Simulation summary

formula	space group	expt.	method	atomic volume [A^3/atom]
rocksalt KBr	-	volume 35.94 Å³/atom (diffraction)	r2SCAN+rVV10	35.0
Hg3(BO3)2	R-3c	volume 13.55 Å³/atom (293 K, diffraction)	r2SCAN+rVV10	13.2
Nb3V8Sn	P3m1	-	DFT-r2SCAN	15.2
CaNi2Ga3	Cmcm	-	DFT-r2SCAN	16.1
Cs2Sc2HfTe6	C2/m	-	r2SCAN+rVV10	37.3
KLi2SiF8	P-1	-	DFT-r2SCAN	12.2
La6AlTe5	C2/m	-	r2SCAN+rVV10	33.9
PdAu2Te6	P-31m	-	r2SCAN+rVV10	25.4
Cu2CrCl6	P-1	-	r2SCAN+U+rVV10	20.5
C8H20Cl4N2Pb	P21/c	-	r2SCAN+rVV10	10.8
Y2Ni7Al12	P-6	-	DFT-r2SCAN	14.7
PuSb4O12	Im-3	-	DFT-r2SCAN	12.9
K2Ce2PuS6	C2/m	-	r2SCAN+rVV10	29.4
TiPdAu6	C2/m	-	DFT-r2SCAN	16.9
FrMoF6	Immm	-	r2SCAN+U	31.0
Y6Zn2Bi	Immm	-	DFT-r2SCAN	28.1
Zr6Mn7	C2/m	-	DFT-r2SCAN	18.0
SrHf4S8	C2/m	-	r2SCAN+rVV10	24.9
BaTmAuTe3	Cmcm	-	r2SCAN+rVV10	31.1
FrAs2Se4	P-1	-	r2SCAN+rVV10	29.8
CsTaNiS3	P21/m	-	DFT-r2SCAN	22.6
FrAlH4	I41/amd	-	DFT-r2SCAN	20.1
Ag3CuSe3	C2/m	-	DFT-r2SCAN	20.8
BaCaMgF6	P-31c	-	DFT-r2SCAN	16.7